Computed values

* tetragonal Ca1 La2 N4 Th1 [I4/mmm]: r2SCAN+D4 cell volume per atom 18 Å^3/atom
* orthorhombic Ge1 Ni1 Ru3 Si2 Zr2 [Amm2]: HSE cell volume per atom 15 Å^3/atom
* tetragonal C3 Si5 [I-42m]: rev-vdW-DF2 cell volume per atom 13 Å^3/atom
* rhombohedral H1 K1 S1 [R3m]: GGA-PBEsol cell volume per atom 22 Å^3/atom
* orthorhombic Cu1 Sn4 [Ccce]: GGA-PBEsol cell volume per atom 23 Å^3/atom
* monoclinic O8 Pb2 Te1 U1 [P2₁/c]: MACE-MPA-0 (machine-learned potential) cell volume per atom 16 Å^3/atom [measured: volume 14.77 Å³/atom (296 K, diffraction)]
* tetragonal Mn3 Nb2 Ti1 [P4/mmm]: PET-OMat-S (machine-learned potential) cell volume per atom 14 Å^3/atom
* tetragonal Ir8 Ta1 [I4/mmm]: r²SCAN cell volume per atom 15 Å^3/atom
* ScTa4Fe5 [P4/mmm]: PET-OMat-S (machine-learned potential) cell volume per atom 15 Å^3/atom
* orthorhombic La1 N1 Ni2 Sb1 [Cmcm]: r²SCAN cell volume per atom 16 Å^3/atom
* monoclinic Ag1 In1 Se1 Te1 [Pc]: HSE cell volume per atom 31 Å^3/atom
* monoclinic Cd1 Cu2 Ge1 S1 Te3 [Cm]: r²SCAN cell volume per atom 26 Å^3/atom
* orthorhombic Co3 Ni3 Ru1 Zn1 [Fmm2]: MACE-MPA-0 (machine-learned potential) cell volume per atom 12 Å^3/atom
* orthorhombic Fe4 Ge1 Si1 Zr1 [Cmmm]: MACE-MPA-0 (machine-learned potential) cell volume per atom 13 Å^3/atom
* tetragonal ordered AgGa₀.₅Al₀.₅O₂ [I-4]: DFT-LDA cell volume per atom 13 Å^3/atom
* orthorhombic Au2 Nb1 V3 [Amm2]: r²SCAN cell volume per atom 15 Å^3/atom